TiAgF5 in Imm2
functional: r²SCAN
density: 3.81 g/cm³
energy above competing phases: 41 meV/atom
cohesive energy: 4.63 eV/atom

NiIn3 in P42/mnm
functional: r²SCAN
volume: 21.1 Å³/atom

BiAuK2Rb2 in P-6m2
functional: HSE
theoretical band gap: 1.22 eV

AuLaCN2 in P2_1/m
functional: r²SCAN
volume: 17.0 Å³/atom

BaMgSiSe4 in Ama2
functional: GGA-PBE
theoretical band gap: 2.48 eV

CoNiO3 in R3
functional: HSE
theoretical band gap: 2.18 eV

VLiO3 in C2/c
functional: r2SCAN+rVV10
volume: 9.9 Å³/atom

FeHfH6 in F-43m
functional: r²SCAN
density: 6.86 g/cm³
energy above competing phases: -95 meV/atom
cohesive energy: 3.43 eV/atom

Mn5Li2F12 in C2/m
functional: GGA-PBE
lead of parallel spins over the best other order: -28 meV per magnetic atom

chalcopyrite AlAgS2
functional: r²SCAN
density: 3.89 g/cm³
energy above competing phases: -83 meV/atom
cohesive energy: 4.01 eV/atom
experimental value: density = 3.94 g/cm³ (chalcopyrite)

wurtzite MnO
functional: r²SCAN
hole mass in the heaviest direction: 25.23 mₑ
density-of-states mass of the holes: 14.98 mₑ
holes' distance to the next band at their edge: 0.11 eV
holes' least distance to the next band, among the states near their edge: 0.00 eV

KP4N7 in Pnma
functional: G0W0 from r2SCAN, before the exciton
theoretical band gap by G0W0, before the exciton: 6.27 eV

MoVRb2F6 in Fm-3m
functional: GGA-PBE
largest atomic moment: 2.19 μB
magnetisation: 0.07 T
size of the spin polarisation at Fermi level: 99 %

Tl2Gd6BN in Fm-3m
functional: r²SCAN
net magnetic moment: 0.00 μB/atom

Rb2CsCl3 in I4/mmm
functional: r2SCAN+rVV10
formation energy: -2.27 eV/atom

MnLi2Cl4 in Fd-3m, element: Mn
functional: PBEsol+U+V (U and V by linear response)
largest moment of an atom by PBEsol+U+V: 4.37 μB

TlSbF4 in P2_1/c
functional: r²SCAN
volume: 17.8 Å³/atom
experimental value: volume = 18.04 Å³/atom (diffraction)

Co5Fe4Ge3O16 in C2
functional: r²SCAN
density: 5.67 g/cm³
cohesive energy: 5.04 eV/atom

NbCoI6 in Pc, transition: Curie
functional: r2SCAN+U
energy of disordered spins above the order: 19 meV per spin
share of their size that disordered spins keep: 100 %
change of pressure as the spins disorder: 0.1 GPa

Cs3MnCl5 in I4/mcm
functional: r2SCAN+U
remark: the magnetic order is undecided
net magnetic moment: 0.56 μB/atom

Sr4NaO4F in I4/m
functional: HSEsol
theoretical least direct gap: 5.04 eV
density: 4.68 g/cm³

SnCsI3 in R-3m
functional: r2SCAN+rVV10
formation energy: -1.04 eV/atom

Li2MgSi in P63mc
functional: r²SCAN
volume: 17.1 Å³/atom

NaH2BS3O12 in C2
functional: r²SCAN
electronic permittivity by r2SCAN: 2.00

Ti2Ni3Be in P63/mmc
functional: r²SCAN
largest atomic moment: 0.51 μB
magnetisation: 0.27 T
size of the spin polarisation at Fermi level: 27 %
lead of parallel spins over the best other order: 18 meV per magnetic atom

Mn2KAsS in I4mm
functional: r²SCAN
density: 3.71 g/cm³
energy above competing phases: -20 meV/atom
cohesive energy: 3.56 eV/atom

BaNaSb in P-62m
functional: r²SCAN
theoretical band gap: 1.17 eV

Pt3Th3Sb4 in R3m
functional: HSE
theoretical band gap: 0.47 eV

HgTl2Te4 in I-42d
functional: r2SCAN+rVV10
formation energy: -0.16 eV/atom

Mg3SbO6 in R3
functional: GGA-PBE
density: 4.31 g/cm³
energy above competing phases: 101 meV/atom
cohesive energy: 4.61 eV/atom
states at Fermi level: 0.82 per eV per atom

SnHgTeO6 in P4_2nm
functional: r2SCAN+rVV10
bulk modulus: 163 GPa

SnAuLa in F-43m
functional: r2SCAN+rVV10
bulk modulus: 79 GPa